{"compound": "orthorhombic C4H6I2N2Zn", "space_group": "Cmcm, #63", "system": "P = 1 GPa", "method": "r²SCAN+D3(BJ)", "remark": "without LO-TO splitting", "top zone-centre optical mode [cm^-1]": 3163}
{"compound": "monoclinic Mo5Ru3Ni2", "space_group": "Cm, #8", "system": "P = 10 GPa", "method": "r²SCAN+rVV10", "average volume per atom [Å³/atom]": 13.4}
{"compound": "orthorhombic O", "space_group": "Pnnm, #58", "method": "HSE06+D3(BJ)", "calculated lowest direct bandgap [eV]": 6.121}
{"compound": "triclinic C14H12Cl6Si2", "space_group": "P-1, #2", "system": "P = 1 GPa", "method": "HSE06+D3", "a [Å]": 6.211, "unit-cell edge length b [Å]": 8.467, "unit cell dimension c [Å]": 9.250, "crystallographic density D_x [g/cm³]": 1.746, "mean nearest-neighbor separation [Å]": 1.316, "minimum first-shell distance around H [Å]": 1.080}
{"compound": "monoclinic HfSnSeTe3", "space_group": "Pm, #6", "method": "EV93", "average DOS within approximately ±0.2 eV of the Fermi level [states/eV per atom]": 0.232}
{"compound": "Sc2GaAlN4", "space_group": "I-4", "system": "+3% uniaxial strain along [110], other dimensions held", "method": "GW (G0W0 from HSE06)", "calculated lowest direct bandgap [eV]": 4.383}
{"compound": "triclinic C14H4S12", "space_group": "P-1, #2", "system": "under biaxial strain of +1.2% in the (010) plane", "method": "rVV10", "energy relative to the unstrained structure [meV/atom]": 0.478, "mean in-plane normal stress in the tension-positive convention [GPa]": 0.369}
{"compound": "B2 TiRu", "space_group": "Pm-3m, #221", "observed": "volume = 14.42 Å³/atom (diffraction)", "method": "SCAN", "average volume per atom [Å³/atom]": 14.2}